First-principles data

CaAuSb (P63mc), +2.4% biaxial strain in the (10-10) plane by WC → computed E_g 0.00 eV
ScGeIO6 (P312), constrained to the ScPbIO6 lattice by DFT-r2SCAN (remark: doubtful: two programs disagree under PBEsol) → median energy of optical transitions 6.755 eV
CuIr7 (Fm-3m) by SevenNet-0 (machine-learned potential) → E_f 0.09 eV/atom
NiTe2 (R-3m) by DFT-r2SCAN (remark: doubtful: it includes the strain energy of another functional's geometry) → E_f -0.19 eV/atom [measured: NiTe2 (P-3m1): formation enthalpy -21 kcal/mol (298 K)]
Sr2Mg2SiGe (Pmc21) by AK13 → electron band mass 0.34 m_0
ordered Hg0.6Mg0.4Te (R-3m) by DFT-PBEsol (remark: doubtful: the k-mesh, or the interpolation on it, may be too coarse) → mean density of states in a window of roughly ±0.2 eV centred on E_F 0.469 states/eV per atom
Nb2Ir3Co3 (P-6m2) by PET-OMat-S (machine-learned potential) → average volume per atom 13.9 A^3/atom
Li2TaNbO6 (Imm2) by r²SCAN+rVV10 (remark: doubtful: it includes the strain energy of another functional's geometry) → E_f -2.75 eV/atom
C12H10Cl2ZnN2O4 (P-1) by evGW0@r²SCAN → computed E_g 5.59 eV
La2AsN (P4/mmm), +2.4% [110] uniaxial strain by PBEsol+D3(BJ) → average volume per atom 23.5 A^3/atom
CsKTl2Se4 (I422), I422-type order, 33% pairs of dissimilar atoms by r²SCANh → computed E_g 1.96 eV
Ti5SnSi2 (I4/mcm) by DFT-HSE06 → mean density of states in a window of roughly ±0.4 eV centred on E_F 0.824 states/eV per atom
rock-salt ZrN by DFT (LDA) → E_f -2.20 eV/atom [measured: formation enthalpy -88 kcal/mol, or -1.91 eV/atom (rock-salt, 298 K)]
Ag6CdIn (P4/mmm) by DFT (LDA) → computed E_g 0.00 eV
antiperovskite Ca3SnO by r²SCAN50 → computed min. direct gap 2.412 eV
Ag2HfS2Se (C2/m), +2% [010] uniaxial strain by DFT-r2SCAN → computed min. direct gap 1.488 eV
brannerite-type ZnV2O6, biaxial ε_∥ = +1.5%, (010) plane by DFT-r2SCAN → longest O–neighbour distance in the first coordination sphere 1.837 Å, perpendicular strain ε_⊥ along the (010) normal -1.114 %
VIrRhCo (Pmmm) by DFT-r2SCAN → mean density of states in a window of roughly ±0.2 eV centred on E_F 0.531 states/eV per atom, average electron speed at the Fermi level 4.447 10⁵ m/s
Fe2AlGe (Fmm2) by vdW-DF2 (remark: doubtful: it includes the strain energy of another functional's geometry) → total energy with respect to the P4/mmm configuration with 67% unlike-atom pairs -3.804 meV/atom
Cu2ZnSiTe4 (Aem2) by DFT-r2SCAN → ρ_calc 5.704 g/cc, average nearest-neighbor distance ⟨d_NN⟩ 2.566 Å, lattice parameter a 8.470 Å, cell parameter along the b axis 8.472 Å, c-axis lattice parameter 11.86 Å [measured: Cu2ZnSiTe4 (tetragonal): density 5.795 g/cm³ (from X-ray cell)]
MgMnCo2 (R-3m) by DFT-PBEsol (remark: doubtful) → net magnetization 0.00 Bohr magnetons per atom
ordered MgSe0.125Te0.875 (Fmm2) by MACE-MPA-0 (machine-learned potential) (remark: without LO-TO splitting) → highest optical phonon frequency at Γ 255 cm-1
1T-TiTe2 (P-3m1), -2% biaxial strain in the (11-20) plane by r²SCAN+D3(BJ) → average volume per atom 26.2 A^3/atom [measured: unstrained TiTe2 (P-3m1): volume 26.76 Å³/atom (diffraction)]
Sc3Au2Zn2Sn2 (Cm) by DFT-r2SCAN → incompressibility 92 GPa
YFeI (P-3m1) by DFT (LDA) → mean density of states in a window of roughly ±0.2 eV centred on E_F 0.564 states/eV per atom, spin polarization near the Fermi level 25.69 %, largest single-site spin moment (m_max) 1.228 μ_B
Sc3GaAl3P7 (R3m) by evGW0@r²SCAN → computed min. direct gap 2.536 eV
Ge2MnSe4 (C2/m), spin-parallel state by LDA (VWN) → net magnetization 0.37 Bohr magnetons per atom
Hf6PtAl2 (P-62m), -0.8% [1-100] uniaxial strain by DFT-r2SCAN → computed E_g 0.00 eV
CdZn3S2Te2 (R3m) by PET-MAD-S 1.6 (machine-learned potential) → E_f -0.68 eV/atom
Zr4In2AlGa (Cmmm), biaxial ε_∥ = -2%, (001) plane by DFT-r2SCAN (remark: doubtful) → strain energy per atom 11.56 meV/atom
BeAg2GeTe3S (P1) by DFT (LDA) → direction-averaged hole mass m_h (harmonic mean) 0.171 m_0
BaBi2HfO6 (R3) by DD-r²SCANH → computed min. direct gap 4.641 eV